Calculations on gamma-CuBr (space group F-43m) with DFT (PBEsol) yield a bulk modulus of 55 GPa. When it is measured, the bulk modulus is 36.6 GPa (powder, high-pressure neutron diffraction). With PET-OMat-S (machine-learned potential), we obtain for Ta2NbCN2 (space group Amm2) a bulk modulus of 292 GPa. With PET-OMAD-S (machine-learned potential), we obtain for GaAlP2 (space group P3m1) a bulk modulus of 80 GPa. Calculations on KNaI2 (space group P4/mmm) with DFT (PBEsol) yield a bulk modulus of 14 GPa. Calculations on GaB2P3 (space group P3m1) with PET-OMAD-S (machine-learned potential) yield a bulk modulus of 123 GPa. Calculations on Mg3PbSe4 (space group P-43m) with PET-OMat-S+D3(BJ) (machine-learned potential) yield a bulk modulus of 42 GPa. Calculations on rhombohedral YOF with PET-OMAD-S (machine-learned potential) yield a bulk modulus of 137 GPa. Calculations on ZrGeC2 (space group P3m1) with PET-OMAD-S (machine-learned potential) yield a bulk modulus of 148 GPa. Calculations on rock-salt YS (space group Fm-3m) with DFT (PBEsol) yield a bulk modulus of 104 GPa. When it is measured, the bulk modulus is 96.95 GPa. With PET-OMAD-S (machine-learned potential), we obtain for BaAgSF (space group P4/nmm) a bulk modulus of 57 GPa. With DFT (PBEsol), we obtain for AlAg3 (space group Pm-3m) a bulk modulus of 119 GPa. With DFT (PBEsol), we obtain for SiGe (space group P-6m2) a bulk modulus of 81 GPa.